{"compound": "Mo3WN4", "space_group": "P-3m1, No. 164", "system": "vanadium on the tungsten site, site fraction 1/4", "method": "RPBE", "electronic DOS in a window of about ±0.4 eV centered on the Fermi energy [states/eV per atom]": 0.433}
{"compound": "ZrHf4CN4", "space_group": "Imm2, No. 44", "method": "PET-MAD-S 1.6 (machine-learned potential)", "polycrystalline shear modulus in the Voigt-Reuss-Hill approximation [GPa]": 144.0, "isotropic Young's modulus in the Voigt–Reuss–Hill (VRH) scheme [GPa]": 353.9, "largest normal-mode wavenumber at the simulation cell's Brillouin-zone center [cm⁻¹]": 583.1, "E_mix (ref. Hf4ZrN5 and Hf4ZrC5, both Immm) [meV/atom]": -34.41, "νH": 0.229, "polycrystalline longitudinal sound velocity [km s⁻¹]": 5.805}
{"compound": "Bi2ScSbTe6", "system": "lead on the bismuth site (site 2 of 2) in a sheet, site fraction 1/4", "method": "WC", "remark": "doubtful: it includes the strain energy of another functional's geometry", "energy of substitution [eV]": 0.21}
{"compound": "BiInCs2BrCl5", "space_group": "I4mm, No. 107", "method": "PET-OMat-S (machine-learned potential)", "largest normal-mode wavenumber at the simulation cell's Brillouin-zone center [cm⁻¹]": 232.7}
{"compound": "Al2CuAg", "system": "film with its surfaces parallel to the (110) planes, ≈8 Å thick, Ag → Ni substitution at the outermost Ag sites", "method": "DFT (PBE)", "computed electronic band gap [eV]": 0.00}
{"compound": "ZnSiN2", "space_group": "R3m, No. 160", "system": "copper on the zinc site, site fraction 1/7", "method": "MACE-MPA-0+D3(BJ) (machine-learned potential)", "energy of substitution [eV]": 1.27}
{"compound": "Zn2SiGeAs4", "space_group": "I-4", "method": "DFT (PBE)", "hole effective mass (harmonic mean over directions) [m_0]": 0.077, "polycrystalline shear modulus in the Voigt-Reuss-Hill approximation [GPa]": 39.77, "isotropic Young's modulus in the Voigt–Reuss–Hill (VRH) scheme [GPa]": 98.80, "largest normal-mode wavenumber at the simulation cell's Brillouin-zone center [cm⁻¹]": 367.1, "E_mix (ref. ZnGeAs2 and ZnSiAs2, both I-42d) [meV/atom]": 0.223, "νH": 0.242}
{"compound": "gamma-InSe", "space_group": "R3m, No. 160", "system": "2D sheet, 1L", "method": "PBE+D3", "CBM depth below vacuum [eV]": 4.35, "experiment": "InSe (layered, R3m): electron affinity = 4.45 eV (few layers)"}
{"compound": "BiSbTe3", "system": "sheet", "method": "PBE+D3(BJ)", "remark": "doubtful", "ionization energy [eV]": 3.94}
{"compound": "CuYOTe", "space_group": "P3m1, No. 156", "method": "MACE-MPA-0 (machine-learned potential)", "remark": "without LO-TO splitting", "highest optical phonon frequency at Γ [cm⁻¹]": 291}
{"compound": "VTi5C6", "space_group": "C2/m, No. 12", "system": "(0 1 0) slab, 9.0 Å thick layer", "method": "DFT (PBEsol)", "average nearest-neighbour interatomic distance [Å]": 2.042, "film thickness (nucleus to nucleus) [Å]": 7.428, "shortest interatomic distance d_min [Å]": 1.995}
{"compound": "D019 SnMg3", "system": "neutral antisite tin on the magnesium sublattice, tin-rich, 24 atoms/cell", "method": "DFT (PBEsol)", "defect formation enthalpy ΔHf [eV]": -0.21}